Calculations on Co3Ni2 (space group C2/m, #12) with PBEsol (remark: without LO-TO splitting) yield a highest optical phonon frequency at Γ of 277 1/cm. With PBEsol, we obtain for ScInS2 (space group R3m, #160) (remark: without LO-TO splitting) a highest optical phonon frequency at Γ of 315 1/cm. Calculations on Ca5Se4Te (space group I4/m, #87) (-3% biaxial strain in the (001) plane, other dimensions held) with r2SCAN+D3(BJ)-ATM (remark: without LO-TO splitting) yield a highest optical phonon frequency at Γ of 249 1/cm. With r²SCAN, we obtain for lautite (CuAsS) (remark: without LO-TO splitting) a highest optical phonon frequency at Γ of 371 1/cm. With PBEsol, we obtain for In3GaSb4 (space group R-3m) (remark: without LO-TO splitting) a highest optical phonon frequency at Γ of 119 1/cm. With r²SCAN, we obtain for TaMnRu2 (space group P4/mmm, #123) (remark: without LO-TO splitting) a highest optical phonon frequency at Γ of 260 1/cm. With HISS, we obtain for Ag3PS4 (space group Pmn21) (+1.5% biaxial strain in the (001) plane) (remark: without LO-TO splitting) a highest optical phonon frequency at Γ of 570 1/cm. With rev-vdW-DF2, we obtain for ZrS2 (zirconium disulphide) (space group R-3m, #166) (remark: without LO-TO splitting) a highest optical phonon frequency at Γ of 315 1/cm. As measured, ZrS2 (1T trigonal (phase I), P-3m1) has a highest zone-centre phonon of 332.7 cm⁻¹ (powder, Raman scattering).